Simulation summary

Y$_{2}$SnTe$_{4}$ (P1), Cm ordering by DFT-PBEsol -> atomic volume 33.4 Å³ per atom
Cd$_{3}$Be$_{2}$Se$_{5}$ (Imm2) by SG4 -> atomic volume 22.9 Å³ per atom
ZnGeSe (P3m1) by hybrid DFT (HSE06) -> atomic volume 19.8 Å³ per atom
Be$_{2}$CuGaTe$_{4}$ (I$\bar{4}$2m) by DFT (LDA) -> atomic volume 23.6 Å³ per atom
Ir$_{3}$PtMn (R3m), pressurized to 2.5 GPa by DFT (r2SCAN) (remark: doubtful) -> atomic volume 14.3 Å³ per atom
Zr$_{2}$MnCd (P4/mmm), pressurized to 7.5 GPa by DFT (r2SCAN) -> atomic volume 17.9 Å³ per atom
Rb2PbI4 (C2/m) by DFT (r2SCAN) -> atomic volume 46.2 Å³ per atom
C10H6Te2 (P-1), at 0.5 GPa by rVV10 -> atomic volume 12.2 Å³ per atom; vs experimental value: C10H6Te2 (P-1) at ambient pressure: volume 13.11 Å³/atom (298 K, diffraction)